{"compound": "orthorhombic Zr₂Sr₂Sb₃Cl₃", "space_group": "Amm2, No. 38", "method": "PET-OMAD-S (machine-learned potential)", "remark": "without LO-TO splitting", "highest Γ-point phonon frequency [cm^-1]": 268}
{"compound": "hexagonal Ti₂NBr", "space_group": "P6̄m2, No. 187", "system": "biaxial ε_∥ = -2%, (0001) plane", "method": "GGA-PBEsol", "remark": "without LO-TO splitting", "highest Γ-point phonon frequency [cm^-1]": 469}
{"compound": "monoclinic Al₄RuOs", "space_group": "C2/m, No. 12", "system": "under +3.6% shear between [010] and [100]", "method": "PET-MAD-S 1.6 (machine-learned potential)", "remark": "without LO-TO splitting", "highest Γ-point phonon frequency [cm^-1]": 461}
{"compound": "RuAl2", "space_group": "I4/mmm", "system": "-1% biaxial strain in the (001) plane", "method": "optB88-vdW", "remark": "without LO-TO splitting", "highest Γ-point phonon frequency [cm^-1]": 444}
{"compound": "Pd3Pt5", "space_group": "I4/mmm", "method": "PET-OMat-S (machine-learned potential)", "remark": "without LO-TO splitting", "highest Γ-point phonon frequency [cm^-1]": 213}
{"compound": "layered LiCoO2", "space_group": "R-3m", "system": "+3% biaxial strain in the (0001) plane", "method": "r²SCAN", "remark": "without LO-TO splitting", "highest Γ-point phonon frequency [cm^-1]": 584, "measured": "unstrained LiCoO2 (rhombohedral layered, R-3m): highest zone-centre phonon = 595 cm⁻¹ (Raman spectroscopy)"}
{"compound": "Cu2In2S3Se", "space_group": "C2", "method": "GGA-PBEsol", "remark": "without LO-TO splitting", "highest Γ-point phonon frequency [cm^-1]": 312}
{"compound": "orthorhombic ordered Hf₀.₂₅Zr₀.₇₅S₂", "space_group": "Pmm2, No. 25", "method": "GGA-PBE", "remark": "without LO-TO splitting", "highest Γ-point phonon frequency [cm^-1]": 364}
{"compound": "zinc-blende Sn₀.₅Ge₀.₅", "system": "pressurized to 6 GPa", "method": "GGA-PBE", "remark": "without LO-TO splitting", "highest Γ-point phonon frequency [cm^-1]": 250}
{"compound": "hexagonal AlHgGd", "space_group": "P6₃/mmc, No. 194", "method": "MACE-MPA-0 (machine-learned potential)", "remark": "without LO-TO splitting", "highest Γ-point phonon frequency [cm^-1]": 264}
{"compound": "trigonal ordered Cd₀.₅Hg₀.₅Se", "space_group": "P3m1, No. 156", "system": "-0.75% axial strain in the [11̄00] direction", "method": "Stillinger-Weber (force field)", "remark": "without LO-TO splitting", "highest Γ-point phonon frequency [cm^-1]": 250}
{"compound": "HgBe3S3Se", "space_group": "P3m1", "method": "GGA-PBE", "remark": "without LO-TO splitting", "highest Γ-point phonon frequency [cm^-1]": 617}